At the DFT-PBE level, potassium sodium selenide (KNaSe) (Pnma) shows a unit-cell edge length a of 8.140 Å, a b of 4.828 Å and a unit-cell parameter c of 8.797 Å. Experimentally, KNaSe (Pnma) has a = 8.063, b = 4.817, c = 8.651 Å (diffraction, on the paper's own axes).
At the PBE+D3(BJ) level, lithium rhenium chloride (Li2ReCl6) (R-3) shows a unit-cell edge length a of 6.168 Å, a unit-cell parameter c of 17.15 Å, a volumetric mass density of 3.640 g/cm³, an average nearest-neighbor distance of 2.402 Å and a mean layer spacing of 5.717 Å.
According to DFT-r2SCAN, the point defect Sn_Sb in indium antimonide (InSb) (1 in every 16 substituted) has a unit-cell edge length a of 6.555 Å, a doped-site bond distance d_avg, averaged over the 4 nearest neighbours of 2.790 Å and a change in cell volume per atom of -0.120 %.
At the DFT-PBE level, MnFeO2 (I41/amd) shows a unit-cell edge length a of 4.332 Å, a unit-cell parameter c of 8.933 Å, a volumetric mass density of 5.658 g/cm³, an average nearest-neighbor distance of 2.166 Å and a shortest interatomic distance of 2.166 Å.
At the DFT-PBEsol level, the point defect Sb_Mo in molybdenum chromium nitride (Mo2CrN3) (P-6m2) (25% Sb-doped) shows a unit-cell edge length a of 2.838 Å, a unit-cell parameter c of 8.790 Å, a doped-site bond distance d_avg, averaged over the 6 nearest neighbours of 2.637 Å and a change in cell volume per atom of 10.23 %.
According to DFT-PBE, lanthanum copper indium oxide (LaCu2InO4) (C2/m) (at a (001) biaxial strain of +2%, indices referred to the ordered structure's axes) has a unit-cell edge length a of 11.92 Å, a b of 3.716 Å and a unit-cell parameter c of 6.145 Å.
At the DFT-PBEsol level, hafnium titanium nitride (HfTi2N3) (I4/mmm) shows a unit-cell edge length a of 3.060 Å and a unit-cell parameter c of 12.97 Å.
According to DFT-PBEsol, the point defect Au_Pd in pyrite palladium diselenide (1 in every 8 substituted) has a unit-cell edge length a of 6.187 Å, a doped-site bond distance d_avg, averaged over the 6 nearest neighbours of 2.680 Å and a change in cell volume per atom of 1.683 %.